1. RbAu3Ga4S8 in Pbam: r2SCANh (remark: without LO-TO splitting) highest phonon wavenumber at q = 0 (without LO–TO splitting) 414 cm-1
2. Ba4HfTi3O12 in R3m: r2SCAN (remark: without LO-TO splitting) highest phonon wavenumber at q = 0 (without LO–TO splitting) 795 cm-1
3. aluminum antimonide (AlSb): HSEsol (remark: without LO-TO splitting) highest phonon wavenumber at q = 0 (without LO–TO splitting) 323 cm-1 [observed: highest zone-centre phonon = 319 cm⁻¹ (infrared reststrahlen reflectivity)]
4. Cu2GaAlO4 in P-3m1, No. 164: r2SCAN (remark: without LO-TO splitting) highest phonon wavenumber at q = 0 (without LO–TO splitting) 793 cm-1
5. Li3MgZrNb3W4O24 in R3: r2SCAN (remark: without LO-TO splitting) highest phonon wavenumber at q = 0 (without LO–TO splitting) 980 cm-1
6. PbGeTe2 in R3m: r2SCAN+rVV10 (remark: without LO-TO splitting) highest phonon wavenumber at q = 0 (without LO–TO splitting) 149 cm-1
7. K2CdSnTeSeS2 in P1, No. 1: r2SCANh (remark: without LO-TO splitting) highest phonon wavenumber at q = 0 (without LO–TO splitting) 347 cm-1
8. Hg3MoO4 in P2/c, No. 13: r2SCAN+rVV10 (remark: without LO-TO splitting) highest phonon wavenumber at q = 0 (without LO–TO splitting) 894 cm-1